tetragonal BaO2 in I4/mmm, -1.5% strain applied along the [110] axis | r2SCAN meta-GGA | mean atomic volume: 16.5 Å³/atom; vs observed: unstrained BaO2 (I4/mmm): volume = 16.33 Å³/atom (diffraction)
tetragonal CuZr2 | EAM (force field) (remark: doubtful: it relaxed to a cell whose proportions differ from the given one's by over 8%; without LO-TO splitting) | highest Γ-point phonon frequency: 219 1/cm
Ga4P3F3 in C2 | DFT (PBE) | density ρ: 4.029 g cm⁻³ | mean nearest-neighbour distance: 2.098 Å | lattice parameter a: 11.17 Å | unit cell dimension b: 5.819 Å | cell parameter along the c axis: 6.031 Å | lattice angle β of the conventional cell: 115.6 °
Ag2CoSn in Fm-3m | r2SCAN meta-GGA | largest local magnetic moment (spin contribution): 1.762 μ_B
Cd3Hg3S5Te in P3m1 | PET-OMat-S (machine-learned potential) (remark: without LO-TO splitting) | highest Γ-point phonon frequency: 271 1/cm
TaRuN2 in P-6m2 | rev-vdW-DF2 | mean atomic volume: 10.6 Å³/atom
W3VS7Se in P3m1 | optB88-vdW | density of states N(E) averaged over approximately E_F ± 0.4 eV: 0.156 states/eV per atom | spin polarization near the Fermi level: -22.92 % | largest local magnetic moment (spin contribution): 0.776 μ_B
Al3P2As in Imm2 | GFN1-xTB (tight binding) | lowest zone-center optical phonon frequency (negative if imaginary): 87.87 1/cm
ZB GaAs | MACE-MPA-0 (machine-learned potential) | modulus of rigidity (Hill average): 33.23 GPa | polycrystalline Young's modulus (Hill): 85.10 GPa | elastic modulus C11: 92.04 GPa | elastic modulus C12: 50.93 GPa | elastic modulus C44: 45.85 GPa; vs observed: shear modulus = 47 GPa (polycrystal, 298 K), Young's modulus = 116 GPa, C11 = 118 GPa (293 K), C12 = 53.2 GPa, C44 = 59.9 GPa (zincblende, single crystal, 77 K)
LaAgOS in P3m1, P = 1 GPa | PET-OMAD-S+D3(BJ) (machine-learned potential) | mean atomic volume: 20.5 Å³/atom; vs observed: LaAgOS (P4/nmm) at ambient pressure: volume = 18.53 Å³/atom (diffraction)
NbFeAl in Cm | DFT (PBE) | mean atomic volume: 14.5 Å³/atom
InGa4AlP6 in Cm, +1.5% (100) biaxial strain | PET-OMAD-S (machine-learned potential) | energy difference ΔE with respect to the unstrained lattice: 4.400 meV atom⁻¹ | average in-plane stress (tensile positive): 2.204 GPa
2H-SiC in P6_3mc, +1% (0001) biaxial strain, out-of-plane dimension fixed | GW (G₀W₀@LDA) | calculated minimum direct band gap: 4.825 eV; vs observed: unstrained SiC (cubic, F-43m): smallest direct gap = 6.0 eV (300 K)
PbTiO3 in Amm2, -1% (001) biaxial strain | DFT (PBE) | mean atomic volume: 12.8 Å³/atom; vs observed: unstrained PbTiO3 (P4mm): volume = 12.63 Å³/atom (diffraction)
YSc3In2N6 in Cm, -0.75% strain applied along the [100] axis | DFT (PBE) | mean atomic volume: 12.6 Å³/atom
Ru2Co3Ni3 in P4mm, on the lattice of Fe2Co3Ni3 | DFT (PBE) | density of states N(E) averaged over approximately E_F ± 0.2 eV: 1.501 states/eV per atom | spin polarization near the Fermi level: -7.00 % | largest local magnetic moment (spin contribution): 1.004 μ_B
ordered In0.5Al0.5P0.5Sb0.5 in P3m1 | DFT (PBEsol) (remark: without LO-TO splitting) | highest Γ-point phonon frequency: 404 1/cm
InS, 2D slab | PBE+D2 | IP: 6.56 eV
VN in P63/mmc, -1% biaxial strain in the (0001) plane | PET-OMat-S (machine-learned potential) | mean atomic volume: 8.5 Å³/atom; vs observed: unstrained VN (Fm-3m): volume = 8.82 Å³/atom (293 K, diffraction)
Si2GeSn in Pm, +4.5% biaxial strain in the (010) plane | PET-MAD-S 1.6 (machine-learned potential) (remark: without LO-TO splitting) | highest Γ-point phonon frequency: 416 1/cm
cubic Ag2O in Pn-3m | PET-MAD-S 1.6 (machine-learned potential) | lowest zone-center optical phonon frequency (negative if imaginary): 41.96 1/cm
Ba3ZrTi2O9 in Pmm2, +2% axial strain along [001] at fixed cross-section | DFT (PBEsol) | calculated energy gap: 2.14 eV
ordered GeTe0.25Se0.75 in R3m, +3.6% axial strain along [0001] at fixed cross-section | DFT (PBEsol) (remark: doubtful: the k-points may have missed a band edge, or a crossing of bands) | calculated energy gap: 0.18 eV
NdYAu2Bi4 in P4mm | DFT (PBEsol) | density ρ: 11.85 g cm⁻³ | mean nearest-neighbour distance: 3.096 Å | lattice parameter a: 4.611 Å | cell parameter along the c axis: 9.646 Å | average of the 12 shortest interatomic distances from the Nd site: 3.346 Å